Simulation summary

When orthorhombic Pt5AgZn6 intermetallic (space group Cmmm) is calculated with DFT-r2SCAN, the bulk modulus is 179 GPa.

When trigonal potassium iridium beryllium hydride KIrBeH6 (space group P312) is calculated with DFT-r2SCAN, the electron effective mass is 0.86 m_e.

We ran DFT-r2SCAN on Fe2Zn5 (space group P4/mbm) and found that its shear modulus is 53.8 GPa, its Young's modulus is 138 GPa, its Poisson ratio is 0.28, its density is 7.50 g/cm³, its hydrostatic bulk modulus is 104 GPa and its universal anisotropy index is 1.1.

When orthorhombic neodymium nickel germanide NdNiGe3 (space group Cmmm) is calculated with DFT-r2SCAN, the unscreened plasma energy of free electrons is 3.95 eV, the least unscreened plasma energy over polarisations is 2.45 eV, the lowest plasmon is 15.86 eV, the sunlight absorbed by an opaque piece is 45 %, the daylight through a 10 nm film is 23 % and the width of hyperbolic range is 0.00 eV.

When rhombohedral RhPd2Pt2 intermetallic (space group R-3m) is calculated with DFT-r2SCAN, the unscreened plasma energy of free electrons is 6.41 eV, the least unscreened plasma energy over polarisations is 4.73 eV, the plasmonic quality −ε1/ε2 at 633 nm is 0.91, the sunlight absorbed by an opaque piece is 23 %, the daylight through a 10 nm film is 17 % and the width of hyperbolic range is 0.00 eV.

We ran r2SCAN+U on triclinic lanthanum nickel rhenium oxide La5NiRe3O16 (space group P-1) and found that its mean Bader basin volume (La) is 17.6 Å³, its mean Bader basin volume (Ni) is 8.8 Å³, its mean Bader basin volume (Re) is 9.8 Å³ and its mean Bader basin volume (O) is 12.2 Å³.

We ran DFT-r2SCAN on rhombohedral lanthanum magnesium copper germanide LaMg2Cu2Ge2 (space group R-3m) and found that its electrons per atom (filled shells, Ge 4s) is 1.5, its band centre from the Fermi level (filled shells, Ge 4s) is -9.12 eV, its electrons per atom (filled shells, Ge 4p) is 3.7 and its band centre from the Fermi level (filled shells, Ge 4p) is -3.06 eV.

We ran r2SCAN+U+rVV10 on rhombohedral sodium titanium bromide Na6TiBr8 (space group R-3m) and found that its electron effective mass is 11.00 m_e.

We ran r2SCAN+rVV10 on C5H8BrCuF2NO2 (space group P21/m) and found that its formation energy is -0.6 eV/atom.

When tetragonal barium lanthanum zinc oxide BaLa2ZnO5 (space group I4/mcm) is calculated with DFT-r2SCAN, the mean Bader charge (Ba) is 1.56 e, the mean Bader charge (La) is 2.07 e, the mean Bader charge (Zn) is 1.20 e and the mean Bader charge (O) is -1.38 e.

We ran DFT-r2SCAN on hexagonal CaPt2Zn3 intermetallic (space group P6/mmm) and found that its width of hyperbolic range is 0.00 eV and its mean interband ε2 from 800 to 2500 nm is 38.

We ran DFT-r2SCAN on monoclinic MgAg8In2 intermetallic (space group C2/m) and found that its mean Bader basin volume (Mg) is 6.2 Å³, its mean Bader basin volume (Ag) is 19.5 Å³ and its mean Bader basin volume (In) is 19.0 Å³.

When BaSnSb (space group P4/nmm) is calculated with r2SCAN+rVV10, the electrons per atom (filled shells, Sb 5s) is 1.7, the band centre from the Fermi level (filled shells, Sb 5s) is -8.57 eV, the electrons per atom (filled shells, Sb 5p) is 4.3 and the band centre from the Fermi level (filled shells, Sb 5p) is -1.58 eV.

When monoclinic hafnium nickel phosphide Hf3Ni7P4 (space group C2/m) is calculated with DFT-r2SCAN, the nearest neighbours (Ni–P) is 2.25 Å and the nearest neighbours (Hf–P) is 2.68 Å.

We ran r2SCAN+rVV10 on Sr8AsP3Br4 (space group R-3m) and found that its formation energy is -1.8 eV/atom.

We ran DFT-r2SCAN on Sc3Ni2Zn (space group P4/mmm) and found that its width of hyperbolic range is 0.00 eV and its mean interband ε2 from 800 to 2500 nm is 23.

We ran DFT-HSE06 on rhombohedral Sc2SiS (space group R-3m) and found that its calculated band gap is 0.0 eV.

In experiments on Fe0.6Ni0.4 (alloy, Fm-3m), the saturation moment per atom is 1.78 μB (magnetisation). When tetragonal Fe3Ni2 intermetallic (space group P4/mmm) is calculated with DFT-r2SCAN, the magnetic moment is 1.9 μB/atom.

When rhombohedral N5H16RhO3Cl6 (space group R32) is calculated with r2SCAN+rVV10, the field gradient Vzz (Rh) is 1.34 ×10²¹ V/m², the field gradient's asymmetry (Rh) is 0.00, the field gradient Vzz (O) is 21.6 ×10²¹ V/m², the field gradient's asymmetry (O) is 0.82, the quadrupole coupling size (O) is 13.4 MHz and the highest NQR line (O) is 3.65 MHz.

When monoclinic KVO2(SeO4)·H2O (space group P2_1/c) is calculated with DFT-r2SCAN, the elastic constant (C46) is -6.8 GPa.

We ran r2SCAN+rVV10 on orthorhombic FeOTe (space group Pmma) and found that its plasma frequency is 4.53 eV, its rms Fermi velocity is 4.62 ×10⁵ m/s, its resistivity times mean free path is 15.1 ×10⁻¹⁶ Ω m², its lowest plasma frequency is 0.76 eV, its highest plasma frequency is 6.35 eV and its resistivity times mean free path along best axis is 7.11 ×10⁻¹⁶ Ω m².

When monoclinic Sr2SiF8 (space group C2/m) is calculated with DFT-r2SCAN (remark: elastically unstable), the elastic constant (C46) is 10.7 GPa.

When monoclinic La2B8O15 (space group P2/c) is calculated with DFT-r2SCAN, the electron density of states mass is 45 m_e, the effective density of conduction states at 300 K is 7.5e+21 per cm³, the distance to the next conduction band is 0.00 eV, the hole mass is 4.1 m_e, the hole density of states mass is 7.0 m_e and the effective density of valence states at 300 K is 4.6e+20 per cm³.

When monoclinic lithium lanthanum oxide LiLaO2 (space group P2_1/c) is calculated with DFT-r2SCAN, the elastic constant (C11) is 195 GPa, the elastic constant (C12) is 88.3 GPa, the elastic constant (C13) is 45.4 GPa, the elastic constant (C22) is 234 GPa, the elastic constant (C23) is 81.8 GPa and the elastic constant (C33) is 148 GPa.